Within DFT (PBE), NbWS2Se2 [P3m1, trigonal] (remark: doubtful: it includes the strain energy of another functional's geometry) is found to have a formation energy of -0.80 eV/atom.
Within r2SCAN meta-GGA, ordered Ta0.5Nb0.5P [P-6m2, hexagonal] (remark: doubtful: it includes the strain energy of another functional's geometry) is found to have a formation energy of -1.06 eV/atom.
BTaO4 [I41/amd] was studied in r2SCAN meta-GGA, where its formation energy equals -2.93 eV/atom.
CsLiCrO4 [F-43m] was studied in DFT (PBE), where its formation energy equals -2.09 eV/atom.
LaSmCuO4 [I4mm, tetragonal] was studied in MACE-MPA-0 (machine-learned potential), where its formation energy equals -2.78 eV/atom.
Cr6AlSi [Pm-3, cubic] was studied in DFT-LDA (remark: doubtful: it includes the strain energy of another functional's geometry), where its formation energy equals -0.22 eV/atom.
Within revPBE, PtAl [R-3m, rhombohedral] (remark: doubtful: it includes the strain energy of another functional's geometry) is found to have a formation energy of -0.78 eV/atom. In the lab, PtAl (P213) shows a formation enthalpy of -199.9 kJ/mol (quoted from the de Boer and Pretorius compilations).
SnSc2Se4 [I-4m2] was studied in PET-MAD-S 1.6 (machine-learned potential), where its formation energy equals -1.40 eV/atom.
Within DFT (PBEsol), Hf3NbO8 [Pm-3m, cubic] is found to have a formation energy of -3.27 eV/atom.
Within SevenNet-l3i5 (machine-learned potential), Mn2SbP2 [P63/mmc, hexagonal] (remark: doubtful: it includes the strain energy of another functional's geometry) is found to have a formation energy of -0.13 eV/atom.
Within SevenNet-0 (machine-learned potential), Ca2TlTaO6 [P4/mmm, tetragonal] is found to have a formation energy of -2.21 eV/atom.
WSiO4 [F-43m, cubic] was studied in DFT (PBE), where its formation energy equals -1.82 eV/atom.
Within SCAN, ordered SnS0.5Se1.5 [C2, monoclinic] (remark: doubtful: it includes the strain energy of another functional's geometry) is found to have a formation energy of -0.33 eV/atom.
Within DFT (PBEsol), Zn4S2SeTe [P3m1] is found to have a formation energy of -0.63 eV/atom.
hafnium ditelluride [P-3m1, trigonal] was studied in DFT-LDA, where its formation energy equals -0.83 eV/atom.
1T-vanadium diselenide was studied in MACE-MPA-0 (machine-learned potential) (remark: doubtful: it includes the strain energy of another functional's geometry), where its formation energy equals -0.70 eV/atom.